{"compound": "Ag6Al5InO12", "space_group": "No. 162", "method": "HSE06@PBE", "calculated Eg [eV]": 2.6}
{"compound": "AgAuCl2", "space_group": "No. 166", "method": "PET-OMat-S (machine-learned potential)", "remark": "doubtful: it relaxed to a cell whose proportions differ from the given one's by over 8%", "volume [A^3/atom]": 22}
{"compound": "SnSi2C3", "space_group": "No. 8", "system": "under biaxial strain of +1.5% in the (001) plane, other dimensions fixed", "method": "r²SCAN", "calculated Eg^dir [eV]": 1.699}
{"compound": "Li2TaNbO6", "space_group": "No. 25", "method": "DFT-LDA", "remark": "doubtful: it includes the strain energy of another functional's geometry", "formation energy [eV per atom]": -3.0}
{"compound": "InGa5As6", "space_group": "No. 146", "method": "GFN1-xTB (tight binding)", "remark": "without LO-TO splitting", "top zone-centre optical mode [cm-1]": 239}
{"compound": "3R-MoS2", "space_group": "R3m", "system": "at 6 GPa", "method": "PBE+D3(BJ)", "remark": "without LO-TO splitting", "top zone-centre optical mode [cm-1]": 474, "expt.": "MoS2 (P63/mmc) at ambient pressure: highest zone-centre phonon = 470 cm⁻¹ (300 K, infrared reflectivity)"}
{"compound": "Li4PCl", "space_group": "R-3m", "method": "HSE06@PBE", "calculated Eg^dir [eV]": 1.494}
{"compound": "BaMn7O12", "space_group": "No. 204", "method": "PBE+U", "unit cell dimension a [Å]": 7.590}
{"compound": "PbWS2Te2", "space_group": "No. 156", "method": "rev-vdW-DF2", "near-Fermi-level density of states (DOS, window half-width ≈ 0.2 eV) [states/eV per atom]": 0.582}
{"compound": "ScCu2GaO4", "space_group": "P-3m1", "method": "GW (G0W0@PBE)", "calculated Eg [eV]": 2.0}
{"compound": "NaI", "space_group": "No. 225", "method": "GGA-PBEsol", "calculated Eg^dir [eV]": 3.603, "expt.": "band gap = 5.9 eV (rock salt, mostly low-temperature values)"}
{"compound": "rutile HfO2", "method": "PBE0@PBE", "calculated Eg [eV]": 6.5, "expt.": "HfO2 (phase not stated): band gap = 5.68 eV (approximate value)"}